First-principles data

| Crystal | Symmetry | Case | Functional | Remark | Result | observed |
|---|---|---|---|---|---|---|
| Cs3MnF5 | P4/mbm, No. 127 | - | PBE+U | - | unit cell dimension a 7.967 angstrom; c 6.998 angstrom | - |
| Hf2ZrGeO8 | Cm, No. 8 | - | PBE0 | - | calculated band gap 6.11 eV | - |
| NiSi | Cmmm, No. 65 | - | PBE | - | mean density of states in a window of roughly ±0.4 eV centred on EF 0.366 states/eV per atom | - |
| WSiO4 | F-43m, No. 216 | P = 1.5 GPa | PBEsol | - | density 3.514 g/cm^3; average nearest-neighbor distance ⟨dNN⟩ 1.655 angstrom | - |
| NbWSe4 | P-6m2, No. 187 | - | MACE-MPA-0 (machine-learned potential) | doubtful: it includes the strain energy of another functional's geometry | E_f -0.69 eV atom⁻¹ | - |
| Hf3VC2N2 | P3m1, No. 156 | at the lattice parameters of Nb3VC2N2 | PBE | - | mean density of states in a window of roughly ±0.2 eV centred on EF 0.692 states/eV per atom | - |
| CoNi3Al4 | P4/mmm, No. 123 | biaxial ε∥ = -0.75%, (001) plane | PBEsol | - | out-of-plane strain ε⊥ for the (001) orientation 1.096 % | - |
| Heusler TiCo2Sn | Fm-3m | -1% uniaxial strain along [110] | PBEsol | - | atomic volume 13.5 Å3/atom | unstrained TiCo2Sn (Fm-3m): volume = 13.96 Å³/atom (diffraction) |
| InN | F-43m, No. 216 | [110] axis strained uniaxially by +1.5% | PBE | - | E_strain 1.548 meV per atom; uniaxial stress (tension positive) 2.026 GPa | - |
| LaScAl2O6 | I-42m, No. 121 | P = 1.5 GPa | PBEsol | - | calculated band gap 3.00 eV | - |
| CsPbI2Br | P4/mmm, No. 123 | - | PET-MAD-S 1.6 (machine-learned potential) | - | atomic volume 47.8 Å3/atom | CsPbI2Br (P21/m): volume = 48.16 Å³/atom (295 K, diffraction) |
| TiAlI6 | R3 | - | LDA | - | net spin moment 0.12 μ_B/atom | - |